Computed values

Q: What does r2SCAN+U give for BaCoO5Te (#15)?
A: The V/N is 14.5 Å3/atom.

Q: What does r2SCAN+rVV10 give for lanthanum tritelluride (LaTe3) (#63)?
A: The V/N is 32.3 Å3/atom.

Task: estimate the r2SCAN meta-GGA result for GaMo4Se4Te4 (#216).
Answer: V/N 23.8 Å3/atom
As measured, GaMo4Se4Te4 (F-43m) has a volume of 23.03 Å³/atom (diffraction).

Task: estimate the r2SCAN+rVV10 result for CsNaS (P4/nmm).
Answer: V/N 29.5 Å3/atom
Experiment gives it a volume of 30.43 Å³/atom (diffraction).

Q: What does r2SCAN+rVV10 give for titanium iodate (Ti(IO3)4) (#2)?
A: The V/N is 14.5 Å3/atom.

Task: estimate the r2SCAN meta-GGA result for InGa7N8 (Cm).
Answer: V/N 11.9 Å3/atom

Q: What does r2SCAN meta-GGA give for NaO4Pt3 (#223)?
A: The V/N is 11.6 Å3/atom.
When it is measured, the volume is 11.51 Å³/atom (diffraction).

Q: What does r2SCAN+rVV10 give for In2STe2 (#12)?
A: The V/N is 34.8 Å3/atom.

Q: What does r2SCAN+rVV10 give for Hg3S2Se (#36)?
A: The V/N is 26.7 Å3/atom.

Task: estimate the r2SCAN+rVV10 result for CsCdAuS2 (Cmme).
Answer: V/N 27.6 Å3/atom
Experiment gives it a volume of 27.93 Å³/atom (diffraction).

Q: What does r2SCAN meta-GGA give for CrNNb (#129)?
A: The V/N is 11.3 Å3/atom.
Experimentally, it has a volume of 11.36 Å³/atom (diffraction).

Task: estimate the r2SCAN+rVV10 result for iodine dioxide fluoride (IO2F) (#19).
Answer: V/N 14.2 Å3/atom

Q: What does r2SCAN meta-GGA give for CaCuF4 (#140)?
A: The V/N is 12.4 Å3/atom.
As measured, it has a volume of 12.43 Å³/atom (diffraction).

Task: estimate the r2SCAN meta-GGA result for Cs2Al2O(PO4)2 (P-1).
Answer: V/N 16.7 Å3/atom

Q: What does r2SCAN+rVV10 give for NdRbTe4 (#125)?
A: The V/N is 36.3 Å3/atom.
When it is measured, the volume is 36.10 Å³/atom (diffraction).

Q: What does r2SCAN+rVV10 give for Cl4Cs2Yb (#139)?
A: The V/N is 34.7 Å3/atom.